InGa$_3$N$_4$ (Pm, no. 6), -1% uniaxial strain along [010] by SCAN → calculated smallest direct gap 1.235 eV; vs observed: In0.25Ga0.75N (alloy, wurtzite, P63mc): band gap 2.71 eV (film, spectroscopic ellipsometry)
α-BeI$_2$ by PBE+D3 → mean electron mass 0.94 m_e
W by GFN1-xTB (tight binding) → shear modulus (Hill average) 140.6 GPa, Young's modulus (Hill average) 361.8 GPa, elastic constant C11 424.7 GPa, elastic constant C12 212.7 GPa, elastic constant C44 169.8 GPa, Poisson's ratio (Hill average) 0.287; vs observed: shear modulus 150 GPa (approximate), Young's modulus 411 GPa (fiber), C11 523.3 GPa (single crystal, 298 K), C12 200 GPa (single crystal, 298 K), C44 151.4 GPa (single crystal), Poisson's ratio 0.28 (bulk)
IrLi$_3$N (Pm$\bar{3}$m, no. 221) by SevenNet-0 (machine-learned potential) → volume 11.5 Å³/atom
BaFe2O4 (P6322) by GGA-PBEsol → largest spin moment on one atom 3.347 μB; vs observed: BaFe2O4 (gamma, stuffed tridymite, orthorhombic Cmc2_1, Cmc21): ordered moment 3.74 μB (for Fe, 300 K, neutron powder diffraction)
Sn$_2$Si$_2$Ge$_3$C (Cm, no. 8) by r²SCAN → density of states within about 0.2 eV of the Fermi level 0.153 states/eV per atom
1T-SnSe$_2$ (P$\bar{3}$m1, no. 164), -1.5% uniaxial strain along [1-100] by HSE06@PBE → calculated band gap 0.85 eV; vs observed: unstrained SnSe2 (P-3m1): band gap 1.23 eV (piezoreflectance and absorption)
Co3NiSi8 (I4/mmm), +2% biaxial strain in the (001) plane by GGA-PBE → strain normal to the (001) plane -2.206 %
Fe2CoPt2 (I4mm) by LDA → net moment 1.49 μB/atom
orthorhombic GeS, -2% uniaxial strain along [001] by HSE06@PBE → calculated smallest direct gap 1.738 eV; vs observed: unstrained GeS (Pnma): smallest direct gap 1.6 eV (single crystal, room-temperature absorption)
ErNi4Ag (F-43m) by GGA-PBEsol (remark: doubtful) → density of states within about 0.2 eV of the Fermi level 3.404 states/eV per atom, spin polarisation near the Fermi level -78.89 %
cubic perovskite KMnF$_3$ by LDA (remark: not the ground state) → largest spin moment on one atom 4.890 μB; vs observed: ordered moment 5.1 μB (perovskite, for Mn, neutron diffraction)
TiNiCuLi (P4mm, no. 99) by MACE-MPA-0 (machine-learned potential) (remark: doubtful: it relaxed to a cell whose proportions differ from the given one's by over 8%) → elastic constant C44 38.13 GPa, Poisson's ratio (Hill average) 0.316, longitudinal speed of sound in a polycrystal 3.848 km/s, transverse speed of sound in a polycrystal 1.997 km/s, elastic Debye temperature 275.9 K
In$_2$PAs (P$\bar{4}$m2, no. 115), +2% uniaxial strain along [001] by GFN1-xTB (tight binding) → energy relative to the unstrained cell 1.325 meV/atom, uniaxial stress, positive in tension 0.780 GPa
H$_{12}$CuGeN$_2$O$_6$ (P$\bar{1}$, no. 2) by vdW-DF-C09 (remark: doubtful: it includes the strain energy of another functional's geometry) → energy of formation -0.95 eV/atom
GaBNAs (P$\bar{6}$m2, no. 187) by PET-MAD-S 1.6+D3(BJ) (machine-learned potential) → elastic constant C44 3.85 GPa, Poisson's ratio (Hill average) 0.269
LaSc$_3$N$_4$ (Cmmm, no. 65) by GGA-PBE → bulk modulus 167 GPa
Cr$_4$Ga$_4$Al$_{13}$ (F$\bar{4}$3m, no. 216) by GGA-PBE → energy of formation -0.06 eV/atom
Mg$_6$SnP (Amm2, no. 38) by GGA-PBEsol → energy of formation -0.11 eV/atom
Si3GeO8 (R-3), +3% biaxial strain in the (0001) plane, other dimensions held by GGA-PBEsol → mean distance to the nearest neighbour 1.842 Å, shortest distance from Si to its first shell of neighbours 1.807 Å, longest distance from Si to its first shell of neighbours 1.923 Å
Cd$_2$SeTe (P3m1, no. 156) by LDA → shear modulus (Hill average) 14.94 GPa, Young's modulus (Hill average) 40.71 GPa, elastic constant C11 70.28 GPa, elastic constant C12 41.19 GPa, elastic constant C13 34.89 GPa, elastic constant C33 82.40 GPa
WMo$_3$S$_4$Se$_4$ (P3m1, no. 156), -3% uniaxial strain along [11-20] by PBE+D3(BJ) → calculated band gap 0.50 eV
NiIBr, 2D form, +4% biaxial strain in its plane by PBEsol+U → net moment 0.67 μB/atom
Y3InC (Pm-3m), +2.4% biaxial strain in the (110) plane by PET-OMat-S (machine-learned potential) → energy relative to the unstrained cell 14.71 meV/atom, mean in-plane stress, positive in tension 3.981 GPa